Simulation summary

K4NiO4 (C2/m); r²SCAN; largest local magnetic moment (spin contribution) 0.964 Bohr magnetons
wolframite-type magnesium molybdate, P_O defect (next to 1 Mg and 2 Mo), with 12.5% phosphorus; r²SCAN; total spin moment per cell 1 Bohr magnetons; largest local magnetic moment (spin contribution) 0.761 Bohr magnetons
Ba2YNbO6 (BYNO) (Fm-3m); GGA-PBEsol; average volume per atom 15 Å3/atom [experiment: volume = 14.99 Å³/atom (diffraction)]
Co3Ni5Cu2 (P3m1); EAM (force field); Hill shear modulus 67.62 GPa; polycrystalline Young's modulus (Hill) 177.3 GPa; elastic stiffness constant C11 273.9 GPa; elastic stiffness constant C12 134.1 GPa; elastic stiffness constant C13 81.63 GPa; elastic stiffness constant C33 270.3 GPa
Sc4Zr (I4/m), (110) surface, 15.2 Å film; HISS (remark: doubtful: it includes the strain energy of another functional's geometry); surface energy 1.3 J/m^2
In7P4As2Sb (Cm), Si_P defect (site 3 of 4), on 1 of 12 sublattice sites; r²SCAN; cell parameter a 7.403 Å; b lattice parameter 4.275 Å; c lattice constant 24.76 Å; average of the 4 shortest interatomic distances from the doping site 2.572 Å; relative change in volume per atom 0.151 %
ZrMoO4 (I4_1/amd); PBEsol+DMFT; largest persistent d-electron local moment in the paramagnet 1.883 Bohr magnetons; highest instantaneous on-site magnetic moment of the d electrons 2.205 Bohr magnetons
(110) AgCu4Zn5 surface (P4/mmm), 6.0 Å slab; HSE (remark: doubtful: it includes the strain energy of another functional's geometry); surface energy 1.2 J/m^2
NbWIr3Co3 (Amm2), Mn substituting for Co (site 2 of 2), 1 in 12; r²SCAN; electronic DOS in a window of about ±0.4 eV centered on the Fermi energy 0.535 states/eV per atom; electron spin polarization in an energy window around EF -19.56 %; total spin moment per cell 13.52 Bohr magnetons; largest local magnetic moment (spin contribution) 3.302 Bohr magnetons
Sr3LaFe4O12 (Im-3m); r²SCAN; electronic DOS in a window of about ±0.4 eV centered on the Fermi energy 0.211 states/eV per atom; largest local magnetic moment (spin contribution) 3.416 Bohr magnetons
NbTi5O12 (C2/m), neutral v_Ti defect (site 2 of 3), vs. pure elements, 36 atoms/cell; r²SCAN; E_form 10.5 eV
Cs3RbCd2Pb2 (Pm), neutral Cs vacancy (site 3 of 3), 32-atom cell; r2SCAN+rVV10; total spin moment per cell 1 Bohr magnetons; largest local magnetic moment (spin contribution) 0.096 Bohr magnetons